DFT-PBEsol gives CuAu-type BiLi a mean atomic volume of 23.1 Å³/atom.
GFN1-xTB (tight binding) gives AlGa2P3 (space group Cm, monoclinic) (Cm ordering, 39% unlike pairs) a mean atomic volume of 22.1 Å³/atom.
CHGNet 0.3.0 (machine-learned potential) predicts that Al3CoCu (space group P3m1, trigonal) ((11-20) biaxial strain, ε = -1%) has a mean atomic volume of 14.0 Å³/atom.
PET-MAD-S 1.6+D3(BJ) (machine-learned potential) predicts that InN2Y (space group Cm, monoclinic) ((010) biaxial strain, ε = +1.2%) has a mean atomic volume of 13.6 Å³/atom.
GFN1-xTB (tight binding) gives HfO8Ti3 (space group Immm, orthorhombic) (uniaxial [010] strain of +1%) a mean atomic volume of 9.8 Å³/atom.
DFT-PBEsol predicts that Na2Zn2CTe (space group Pmm2) has a mean atomic volume of 20.8 Å³/atom.
r2SCAN+rVV10 gives Na3O4Sb (space group P-43n, cubic) a mean atomic volume of 14.6 Å³/atom. Experimentally, Na3O4Sb (P2/c) has a volume of 12.21 Å³/atom (diffraction).
DFT-PBE gives MgO2Zn (space group Pmc21, orthorhombic) a mean atomic volume of 12.3 Å³/atom.
DFT-PBEsol predicts that gamma-Fe2O4Si has a mean atomic volume of 9.8 Å³/atom. Experiment gives it a volume of 9.98 Å³/atom (293 K, diffraction).
PET-OMat-S (machine-learned potential) gives SnZn3Hf4O12 (space group Im-3) (+2.4% uniaxial strain along [110]) a mean atomic volume of 12.3 Å³/atom.
PET-OMat-S (machine-learned potential) gives Pt5RuGe2Si (space group Pm) a mean atomic volume of 15.5 Å³/atom.
DFT (LDA) predicts that Al2CO (space group P-6m2) (at 6 GPa) has a mean atomic volume of 9.8 Å³/atom.
DFT-r2SCAN predicts that Au3Pb (space group Fm-3m, cubic) has a mean atomic volume of 20.4 Å³/atom.
DFT-PBEsol predicts that Cu2Ni6PdSn3 (space group P-3m1, trigonal) ((0001) biaxial strain, ε = -4.5%) has a mean atomic volume of 12.5 Å³/atom.
SCAN predicts that rock-salt ClNa (space group Fm-3m, cubic) (external pressure of 2 GPa) has a mean atomic volume of 20.5 Å³/atom. When ClNa (Fm-3m) at ambient pressure is measured, the volume is 22.43 Å³/atom (diffraction).
Stillinger-Weber (force field) predicts that Hg2S2SeZn (space group P3m1, trigonal) has a mean atomic volume of 24.2 Å³/atom.
DFT-PBE gives CuPdAgIn (space group F-43m) a mean atomic volume of 16.6 Å³/atom.
DFT-PBE predicts that 10H-CSi (space group P3m1, trigonal) has a mean atomic volume of 10.5 Å³/atom. Experiment gives it a volume of 10.34 Å³/atom (diffraction).
SevenNet-l3i5 (machine-learned potential) predicts that AgAl2Co (space group P4/mmm, tetragonal) has a mean atomic volume of 14.1 Å³/atom.
vdW-DF2 gives Ge2HfSn (space group R3m, rhombohedral) a mean atomic volume of 31.8 Å³/atom.
DFT-r2SCAN predicts that AsGa4P3 (space group Pm, monoclinic) has a mean atomic volume of 20.8 Å³/atom.
SevenNet-l3i5 (machine-learned potential) gives LaLiO6Sn2 (space group I-42m, tetragonal) a mean atomic volume of 13.1 Å³/atom.
PW91 gives Ga2Al4PAs5 (space group Cm) a mean atomic volume of 23.4 Å³/atom.
DFT (LDA) predicts that CuMgO2 (space group P-6m2, hexagonal) ((0001) biaxial strain, ε = +1%) has a mean atomic volume of 10.7 Å³/atom.
optB88-vdW gives PbS4SiZn (space group R3m, rhombohedral) a mean atomic volume of 23.6 Å³/atom.
DFT-PBE gives TaAs (space group P63/mmc) a mean atomic volume of 17.6 Å³/atom.
DFT-r2SCAN predicts that H2O3Te (space group P1, triclinic) (external pressure of 5 GPa) has a mean atomic volume of 9.6 Å³/atom.
DFT-PBEsol gives CdMg2O6Zn3 (space group Cm, monoclinic) (uniaxial [010] strain of +3%) a mean atomic volume of 12.6 Å³/atom.
MACE-MPA-0+D3(BJ) (machine-learned potential) gives MgSn5O6 (space group Cm) (at 20 GPa) a mean atomic volume of 13.4 Å³/atom.
DFT-PBE gives GaIn5N6 (space group P3m1, trigonal) (uniaxial [0001] strain of -0.5%) a mean atomic volume of 15.3 Å³/atom.
MACE-MPA-0 (machine-learned potential) gives LiS2Sb (space group C2/c, monoclinic) ((100) biaxial strain, ε = +0.5%) a mean atomic volume of 21.6 Å³/atom.
MACE-MPA-0 (machine-learned potential) predicts that Pb2AlNbO6 (space group P4/mmm) (+3.6% biaxial strain in the (110) plane) has a mean atomic volume of 13.4 Å³/atom.